## Ga2BaAs2O7 [R-3]
r2SCAN+rVV10 results
theoretical E_g: 4.5 eV

## TlPSe2S [Immm]
HSE06 results
theoretical E_g: 1.9 eV

## Li2IBr [Pna21]
r2SCAN+rVV10 results
theoretical E_g: 5.1 eV

## WC-type MoN [P-6m2]
r²SCAN results
theoretical E_g: 0.0 eV
expt.: MoN (P63mc): band gap = 0 eV (a metal, no gap)

## LiKSe [P4/nmm]
HSE06 results
theoretical E_g: 3.5 eV

## In2TeS [R-3m]
r²SCAN results
theoretical E_g: 0.0 eV

## NbS [P-6m2]
r²SCAN results
theoretical E_g: 0.0 eV

## L12 Sn3La
r2SCAN+rVV10 results
theoretical E_g: 0.0 eV
expt.: band gap = 0 eV (a metal, no gap)

## SnCaP2Se6 [P1]
r²SCAN results
theoretical E_g: 1.9 eV

## Sc2MgS4 [P2/m]
DD-r2SCANH results
theoretical E_g: 2.3 eV
expt.: Sc2MgS4 (Fd-3m): band gap = 3.0 eV (powder, 300 K, optical)

## Ti2ScNaO6 [Pmc21]
HSE06 results
theoretical E_g: 4.5 eV

## PbTlHf [P4/nmm]
r²SCAN results
theoretical E_g: 0.0 eV